Calculated properties

compound, symmetry, case, expt., method, result
aluminum orthoarsenate (AlAsO4), Cmmm, -, -, PET-MAD-S 1.6+D3(BJ) (machine-learned potential), shear modulus (Hill average) 162.6 GPa; Young's modulus (Hill average) 395.9 GPa; Poisson's ratio (Hill average) 0.217; longitudinal speed of sound in a polycrystal 9.334 km/s; transverse speed of sound in a polycrystal 5.608 km/s; elastic Debye temperature 891.8 K
β-cristobalite silicon(IV) oxide, I-42d, +3% biaxial strain parallel to (100), unstrained SiO2 (P3221): volume 12.54 Å³/atom (diffraction), non-SCC DFTB (tight binding), volume 15.0 Å³ per atom
LuSF, P4/nmm, -, "a = 3.694, c = 6.808 Å (293 K, powder X-ray diffraction); LuSF (hexagonal β, P63/mmc): density 6.73 g/cm³ (X-ray density)", HSE, lattice constant a 3.699 Å; lattice constant c 6.776 Å; density 8.096 g/cm³; mean distance to the nearest neighbour 2.527 Å; mean distance from Lu to its 4 nearest neighbours 2.413 Å
InAlBAs3, Pmn21, -, -, r²SCAN, density 4.949 g/cm³; mean distance to the nearest neighbour 2.279 Å; lattice constant a 3.877 Å; lattice constant b 11.87 Å; lattice constant c 5.505 Å; mean distance from the As site to its first shell of neighbours 2.328 Å